DFT results

Compound  Space group  Case  Method  Remark  Result  measured
Ta3Nb2Au  P4/mmm, No. 123  -  HISS  -  density of states within about 0.4 eV of the Fermi level 0.766 states/eV per atom  -
Sr2MgCu3As4  P-4m2, No. 115  V_Mg^{0}, 40-atom cell  r2SCAN  -  density of states within about 0.4 eV of the Fermi level 0.274 states/eV per atom  -
Hf2S3Te  C2/m, No. 12  2D slab, 2 layers  HSE06+D3  -  mean distance to the nearest neighbour 2.583 Å; height between the outermost atoms 9.759 Å; mean spacing of the layers 6.145 Å  -
WP  P-6m2, No. 187  -  SevenNet-l3i5 (machine-learned potential)  -  volume 14 Å³ per atom  WP (Pnma): volume 14.39 Å³/atom (diffraction)
Zr2RhAu6  C2/m  (010) surface, 3.8 Å film  PBEsol  -  work function 4.8 eV  -
FePb2C6N6  P-3, No. 147  -  LDA+U  doubtful: it relaxed to a cell whose proportions differ from the given one's by over 8%  volume 15 Å³ per atom  -
GdO2  C2/m, No. 12  (010) surface, 7.8 Å film  r2SCAN  -  electron affinity 1.1 eV  -
InGa2As2Sb  P1, No. 1  -  TASK  -  calculated band gap 0.7 eV  -